First-principles data

| Crystal | Symmetry | Case | Functional | Remark | Result | observed |
|---|---|---|---|---|---|---|
| La4Se3S3 | Pm | 1 + 1 superlattice | PET-OMat-S (machine-learned potential) | - | Debye temperature Θ_D from the average sound velocity 222.2 K | - |
| SnAlPd2 | P2_1/c, no. 14 | 2 + 2 superlattice | DFT-HSE06 | - | E_form -0.8 eV/atom | - |
| GaP | P4_2/mnm, no. 136 | - | DFT-HSE06 | - | theoretical band-gap energy 1.9 eV | GaP (phase not stated): band gap 2.24 eV (indirect, approximate) |
| CuYMgAsP | P3m1, no. 156 | 2 + 2 superlattice | PET-OMAD-S (machine-learned potential) | - | VRH shear modulus G 41.57 GPa; isotropic Young's modulus in the Voigt–Reuss–Hill (VRH) scheme 105.7 GPa; C11 149.1 GPa; C12 49.31 GPa; C13 48.17 GPa; C33 109.4 GPa | - |
| AcHFI | R3m, no. 160 | - | rVV10 | - | m_e* 0.90 m₀ | - |
| ordered Rb0.5K0.5NbO3 | Amm2, no. 38 | 1 + 1 superlattice | GW (G0W0@r2SCAN) | - | theoretical band-gap energy 3.9 eV | - |
| Ir5WTi3Ta3 | Cmmm, no. 65 | 2 + 2 superlattice | DFT-r2SCAN | - | cell volume per atom 16 A^3/atom | - |
| CaPd2SnSi | I4mm | - | MACE-MPA-0 (machine-learned potential) | - | cell volume per atom 20 A^3/atom | - |
| RuFeN4 | P2/m, no. 10 | 1 + 1 superlattice | PET-OMat-S (machine-learned potential) | - | VRH shear modulus G 183.3 GPa; isotropic Young's modulus in the Voigt–Reuss–Hill (VRH) scheme 448.9 GPa; largest normal-mode wavenumber at the simulation cell's Brillouin-zone center 1048 cm-1; polycrystalline Poisson's ratio ν (Hill average) 0.225; aggregate compressional wave velocity V_P 8.596 km/s; polycrystalline transverse sound velocity 5.122 km/s | - |
| Bi2AuCuSr4 | P4/nmm, no. 129 | 2 + 2 superlattice | DFT-HSE06 | - | E_form -0.7 eV/atom | - |
| RhIrTi | P2/m, no. 10 | 1 + 1 superlattice | DFT-PBEsol | - | Debye temperature Θ_D from the average sound velocity 435.0 K | - |
| Ru3WTi4 | P4/mmm, no. 123 | - | DFT-HSE06 | - | bulk modulus K 232 GPa | - |
| BiInTeSe | R-3m, no. 166 | 2 + 2 superlattice | DFT-PBEsol | - | E_form -0.3 eV/atom | - |
| AgCuPd3Sb | Pmmm, no. 47 | 1 + 1 superlattice | vdW-DF2 | doubtful: it includes the strain energy of another functional's geometry | E_form 0.0 eV/atom | - |
| V4TaZr | F-43m, no. 216 | 1 + 1 superlattice | DFT-r2SCAN | - | cell volume per atom 16 A^3/atom | - |
| Ag2AsPSe2 | Pmn2_1, no. 31 | 2 + 2 superlattice | DFT-r2SCAN | - | E_form -0.1 eV/atom | - |
| FeCoSi | Pnma | - | DFT-r2SCAN | doubtful: it relaxed to a cell whose proportions differ from the given one's by over 8% | E_form -0.3 eV/atom | - |
| CoPdSi2 | P21 | - | LAK | - | N(E) within ~0.4 eV of E_F 0.360 states/eV per atom | - |
| θ-TaN | P-6m2 | - | PET-MAD-S 1.6 (machine-learned potential) | - | cell volume per atom 11 A^3/atom | volume 10.78 Å³/atom (diffraction) |
| Cd2ScLaCs2S6 | Amm2, no. 38 | 2 + 2 superlattice | DFT-r2SCAN | - | Sc–neighbour distance averaged over the 6 closest atoms 2.705 Å | - |
| NaAgCu2Zr2S6 | C2/m | 2 + 2 superlattice | DFT-r2SCAN | doubtful | m_e* 0.65 m₀ | - |
| SrBaOTe | P4/nmm, no. 129 | 1 + 1 superlattice | DFT-HSE06 | - | theoretical band-gap energy 2.5 eV | - |
| Rh3RuZr2Hf2 | Cm, no. 8 | 2 + 2 superlattice | PET-OMat-S (machine-learned potential) | - | VRH shear modulus G 58.03 GPa; isotropic Young's modulus in the Voigt–Reuss–Hill (VRH) scheme 156.5 GPa; polycrystalline Poisson's ratio ν (Hill average) 0.348; aggregate compressional wave velocity V_P 4.760 km/s; polycrystalline transverse sound velocity 2.297 km/s; Debye temperature Θ_D from the average sound velocity 293.8 K | - |
| BiRu3Ti2Sb | R3m, no. 160 | 1 + 1 superlattice | DFT-r2SCAN | - | hole effective mass (harmonic mean over directions) 0.593 m₀ | - |
| TaZrSiGe3 | Pmm2, no. 25 | 1 + 1 superlattice | DFT-HSE06 | - | N(E) within ~0.4 eV of E_F 0.353 states/eV per atom | - |
| BiAgSrSe3 | P2_1/m, no. 11 | - | DFT-HSE06 | - | cell volume per atom 28 A^3/atom | - |
| SnZrS2Te2 | Cc, no. 9 | - | SevenNet-l3i5 (machine-learned potential) | doubtful: it relaxed to a cell whose proportions differ from the given one's by over 8% | E_form -0.7 eV/atom | - |
| VSiO2 | R-3m, no. 166 | - | DFT-r2SCAN | - | density 4.779 g/cm³; mean NN distance 1.844 Å; a-axis length 2.698 Å; lattice constant c 18.36 Å; Si–neighbour distance averaged over the 2 closest atoms 1.788 Å | - |
| PbSnCo2Mn2Zr2 | P-4m2, no. 115 | 1 + 1 superlattice | TM | not the ground state; doubtful: it includes the strain energy of another functional's geometry | E_form -0.1 eV/atom | - |
| Zn2SeS | P-4m2 | 2 + 2 superlattice | DFT-r2SCAN | - | m_e* 0.16 m₀ | - |
| Ru2BC | P-6m2, no. 187 | 3 + 3 superlattice | MS-PBEl | - | E_form 0.2 eV/atom | - |
| ordered Cs0.5Na0.5ZnAs0.5P0.5 | Pm, no. 6 | 2 + 2 superlattice | DFT-r2SCAN | - | cell volume per atom 25 A^3/atom | - |